First-principles data

rutile tin dioxide [P4₂/mnm, #136] (pressure: 8 GPa) was studied in MACE-MPA-0+D3(BJ) (machine-learned potential), where its arithmetic mean of the Voigt and Reuss shear moduli equals 71.60 GPa, its Hill-averaged Young's modulus equals 194.6 GPa, its elastic stiffness constant C11 equals 254.6 GPa, its elastic stiffness constant C12 equals 229.5 GPa, its elastic stiffness constant C13 equals 177.4 GPa and its elastic stiffness constant C33 equals 413.5 GPa. When SnO2 (P42/mnm) at ambient pressure is measured, the shear modulus is 101 GPa (single crystal, Voigt-Reuss-Hill average of ultrasonic elastic constants), the Young's modulus is 262 GPa (single crystal, Voigt-Reuss-Hill average of ultrasonic elastic constants) and the C12 is 177.2 GPa (single crystal). When SnO2 (cassiterite (rutile structure), P42/mnm) at ambient pressure is measured, the C11 is 261.7 GPa (298 K), the C13 is 155.5 GPa (298 K) and the C33 is 449.6 GPa (298 K).
Within GFN1-xTB (tight binding), In₅PAs₄ [I4̄, #82] is found to have an arithmetic mean of the Voigt and Reuss shear moduli of 15.85 GPa, a Hill-averaged Young's modulus of 43.41 GPa, an elastic stiffness constant C11 of 72.76 GPa, an elastic stiffness constant C12 of 44.54 GPa, an elastic stiffness constant C13 of 48.61 GPa and an elastic stiffness constant C33 of 69.48 GPa.
Ga₃PAs₂ [P3m1, #156] was studied in DFT (PBE), where its arithmetic mean of the Voigt and Reuss shear moduli equals 44.09 GPa, its Hill-averaged Young's modulus equals 108.3 GPa, its elastic stiffness constant C11 equals 132.2 GPa, its elastic stiffness constant C12 equals 37.49 GPa and its elastic stiffness constant C13 equals 29.44 GPa.
cubic SrHfO3 [Pm-3m] was studied in PET-OMat-S (machine-learned potential), where its arithmetic mean of the Voigt and Reuss shear moduli equals 97.83 GPa, its Hill-averaged Young's modulus equals 244.3 GPa, its elastic stiffness constant C11 equals 335.9 GPa, its elastic stiffness constant C12 equals 75.23 GPa, its elastic stiffness constant C44 equals 80.62 GPa and its Poisson's ratio (Hill) equals 0.249. Measurements on SrHfO3 (Pnma) find a Young's modulus of 219.8 GPa (polycrystal). Measurements on SrHfO3 (orthorhombic perovskite, Pnma) find a shear modulus of 87.9 GPa (ceramic, 298 K, 91% dense, ultrasonic pulse-echo).
Pt₂GaAl₂ [P3m1, #156] was studied in MACE-MPA-0 (machine-learned potential), where its arithmetic mean of the Voigt and Reuss shear moduli equals 60.41 GPa, its Hill-averaged Young's modulus equals 160.3 GPa, its elastic stiffness constant C11 equals 222.8 GPa, its elastic stiffness constant C12 equals 104.0 GPa, its elastic stiffness constant C13 equals 120.8 GPa and its elastic stiffness constant C33 equals 259.6 GPa.
Within SevenNet-l3i5 (machine-learned potential), FeCoNi [Pmm2, #25] is found to have an arithmetic mean of the Voigt and Reuss shear moduli of 74.08 GPa and a Hill-averaged Young's modulus of 191.3 GPa. In experiments on FeCoNi (alloy, Fm-3m), the shear modulus is 65 GPa (isotropic average from single-crystal sound velocities). In experiments on FeCoNi (Fm-3m), the Young's modulus is 162 GPa (polycrystal).
Zr₆NiZn [Pm3̄, #200] was studied in PET-OMat-S (machine-learned potential), where its arithmetic mean of the Voigt and Reuss shear moduli equals 24.94 GPa, its Hill-averaged Young's modulus equals 68.76 GPa, its elastic stiffness constant C11 equals 166.3 GPa, its elastic stiffness constant C12 equals 58.16 GPa and its elastic stiffness constant C44 equals 13.98 GPa.
Within SevenNet-0 (machine-learned potential), Zn2HgSeTe2 [P3m1] is found to have an arithmetic mean of the Voigt and Reuss shear moduli of 13.11 GPa, a Hill-averaged Young's modulus of 35.57 GPa, an elastic stiffness constant C11 of 58.50 GPa, an elastic stiffness constant C12 of 30.60 GPa, an elastic stiffness constant C13 of 30.46 GPa and an elastic stiffness constant C33 of 73.56 GPa.
Be3CdS2Te2 [R3m] was studied in MACE-MPA-0 (machine-learned potential), where its arithmetic mean of the Voigt and Reuss shear moduli equals 25.65 GPa, its Hill-averaged Young's modulus equals 66.66 GPa, its elastic stiffness constant C11 equals 86.82 GPa, its elastic stiffness constant C12 equals 41.27 GPa, its elastic stiffness constant C13 equals 29.79 GPa and its elastic stiffness constant C33 equals 125.6 GPa.
copper (Cu) [Fm3̄m, #225] was studied in EAM (force field), where its arithmetic mean of the Voigt and Reuss shear moduli equals 47.96 GPa, its Hill-averaged Young's modulus equals 128.9 GPa, its elastic stiffness constant C11 equals 170.0 GPa, its elastic stiffness constant C12 equals 121.8 GPa and its elastic stiffness constant C44 equals 75.80 GPa. As measured, it has a shear modulus of 46 GPa (99.90% pure), a Young's modulus of 117 GPa (bulk material), a C11 of 169 GPa (fcc), a C12 of 121.4 GPa (A1, single crystal, 298 K, adiabatic) and a C44 of 75.3 GPa (cubic, single crystal, 298 K, adiabatic).
calcium titanate (CaTiO₃) [Pm3̄m, #221] was studied in PET-OMAD-S (machine-learned potential), where its arithmetic mean of the Voigt and Reuss shear moduli equals 107.0 GPa, its Hill-averaged Young's modulus equals 268.6 GPa, its elastic stiffness constant C11 equals 355.0 GPa, its elastic stiffness constant C12 equals 96.79 GPa and its elastic stiffness constant C44 equals 94.37 GPa. In the lab, CaTiO3 (perovskite, Pnma) shows a shear modulus of 104 GPa.
Within PET-OMat-S (machine-learned potential), SrCa [R3̄m, #166] is found to have an arithmetic mean of the Voigt and Reuss shear moduli of 6.10 GPa, a Hill-averaged Young's modulus of 15.89 GPa, a total energy with respect to the Pmma structure of 1.21 meV atom⁻¹, a Poisson's ratio (Hill) of 0.303, a longitudinal acoustic velocity (polycrystalline average) of 3.139 km/s and a transverse elastic wave velocity in the polycrystal of 1.667 km/s.
Ni2CoPd [P4/mmm] was studied in EAM (force field), where its arithmetic mean of the Voigt and Reuss shear moduli equals 55.68 GPa, its Hill-averaged Young's modulus equals 149.3 GPa, its elastic stiffness constant C11 equals 255.0 GPa, its elastic stiffness constant C12 equals 85.72 GPa, its elastic stiffness constant C13 equals 136.8 GPa and its elastic stiffness constant C33 equals 181.7 GPa.
Within PET-MAD-S 1.6 (machine-learned potential), InAlO₃ [P6₃/mmc, #194] is found to have an arithmetic mean of the Voigt and Reuss shear moduli of 99.08 GPa, a Hill-averaged Young's modulus of 255.7 GPa, an elastic stiffness constant C11 of 315.5 GPa, an elastic stiffness constant C12 of 155.9 GPa, an elastic stiffness constant C13 of 139.2 GPa and an elastic stiffness constant C33 of 329.2 GPa.
MoAs [I41md] was studied in MACE-MPA-0 (machine-learned potential), where its arithmetic mean of the Voigt and Reuss shear moduli equals 86.45 GPa, its Hill-averaged Young's modulus equals 221.8 GPa, its elastic stiffness constant C11 equals 311.0 GPa, its elastic stiffness constant C12 equals 171.3 GPa, its elastic stiffness constant C13 equals 105.1 GPa and its elastic stiffness constant C33 equals 206.9 GPa.
Within SevenNet-l3i5 (machine-learned potential), BaCaH4 [Pmn21] is found to have an arithmetic mean of the Voigt and Reuss shear moduli of 13.66 GPa, a Hill-averaged Young's modulus of 35.66 GPa, a Poisson's ratio (Hill) of 0.305, a longitudinal acoustic velocity (polycrystalline average) of 3.830 km/s, a transverse elastic wave velocity in the polycrystal of 2.028 km/s and a Debye temperature from elastic constants of 272.9 K.